First-principles data

1. YAlO3 (R-3c, No. 167): r2SCAN volume 10.1 A^3/atom [experiment: YAlO3 (P63/mmc): volume = 12.34 Å³/atom (diffraction)]